DFT results

formula  space group  case  method  remark  result  lab value
marcasite RuP2  -  Co-on-Ru substitution (Co_Ru), x_Co = 25%  HSE06  -  theoretical largest energy gap near the Fermi level 0.480 eV; theoretical gap between the highest occupied and lowest unoccupied levels 0.480 eV; total magnetization of the cell 1 Bohr magnetons; largest single-site spin moment (m_max) 0.996 Bohr magnetons  undoped RuP2 (Pnnm): optical gap 0.8 eV (single crystal, 298 K, contains 0.85 wt% Sn from flux, optical absorption edge)
BiMg3  #221  (111)-oriented surface, t_film = 13.2 Å  PBEsol  -  theoretical band-gap energy 0.00 eV  -
BaCaCu4O4  I-4m2  -  MACE-MPA-0+D3(BJ) (machine-learned potential)  -  atomic volume 14.9 A^3/atom  -
cuprite Cu2O  -  (111)-oriented surface, t_film = 9.8 Å  HSEsol  -  theoretical lowest direct bandgap 1.921 eV  bulk Cu2O (Pn-3m): band gap 2.1 eV (298 K)
Cd  I4/mmm  (110) surface, 13.6 Å film  PBEsol  -  surface formation energy 0.36 J/m2  Cd (phase not stated): mean surface energy 0.675 J/m² (563 to 573 K)
PtPBr  P3m1  -  r2SCAN+rVV10  -  mean density of states in a window of roughly ±0.4 eV centred on E_F 0.089 states/eV per atom  -
ordered In0.75Ga0.25Se  #6  sheet, 2-layer  PBE+D3(BJ)  -  cleavage energy 0.31 J/m2  -
NiSi  #59  -  PET-OMat-S (machine-learned potential)  -  formation enthalpy -0.46 eV atom⁻¹  NiSi (Pnma): formation enthalpy -85.772 kJ/mol
ordered PbS0.5Se0.5  #166  -  PBEsol  -  atomic volume 26.9 A^3/atom  -
NbTi3C2Si2  Pmm2  neutral Ti vacancy (site 1 of 3), 32-atom cell, from the pure elements  PBEsol  -  defect formation energy 3.59 eV  -
Al3PAsSb  #156  -  PBE  -  theoretical largest energy gap near the Fermi level 0.491 eV; theoretical gap between the highest occupied and lowest unoccupied levels 0.491 eV  -
ZnHg3Cd2Te6  #8  (010)-oriented surface, t_film = 6.7 Å  r2SCAN  -  ionization potential (IP) 5.38 eV  -
delta-ZnCl2  -  (100)-oriented surface, t_film = 9.6 Å  RPBE  -  E_vac − E_CBM 3.47 eV  -
NaYOS  #156  (11-20)-oriented surface, t_film = 4.2 Å  PBE  doubtful: it includes the strain energy of another functional's geometry  surface formation energy 0.43 J/m2  -
Nb4C3  #166  N-on-C substitution (N_C) (site 2 of 2), sublattice concentration 1/12  PBEsol  -  ΔE_sub -1.43 eV  -
ordered MoSe1.5Te0.5  #8  sheet, 1L  PBE  doubtful  ionization potential (IP) 4.91 eV  -
Cd2SeTe  P3m1  -  PBE  -  formation enthalpy -0.53 eV atom⁻¹  -
ordered MgSn0.5Si0.5N2  #82  Al-on-Si substitution (Al_Si), sublattice concentration 1/4  PBE+D3  doubtful  total magnetization of the cell 0.000 Bohr magnetons; largest single-site spin moment (m_max) 0.000 Bohr magnetons  -
delta-TiN  -  (110)-oriented surface, t_film = 17.8 Å  PBE  -  E_vac − E_F 3.12 eV  TiN (Fm-3m): work function 4.7 eV
CuMg3Cl8  #10  -  PBE+D3(BJ)  -  atomic volume 21.5 A^3/atom  -
ZrTi2N2O  I4mm  (110) surface, 8.7 Å film  revPBE  -  theoretical band-gap energy 0.00 eV  -
LaScO3  P21/m  -  PBE  -  direction-averaged optical dielectric constant 4.136; long-wavelength index of refraction (isotropic average) 2.034  LaScO3 (Pnma): refractive index 2.11 (film, ellipsometry at 400 nm)
ordered Ge2.5Si1.5C  #160  (11-20)-oriented surface, t_film = 3.6 Å  PBEsol  -  E_vac − E_CBM 4.64 eV  -
CdPbSSe  #186  -  r2SCAN  -  average electron effective mass 0.32 m0  -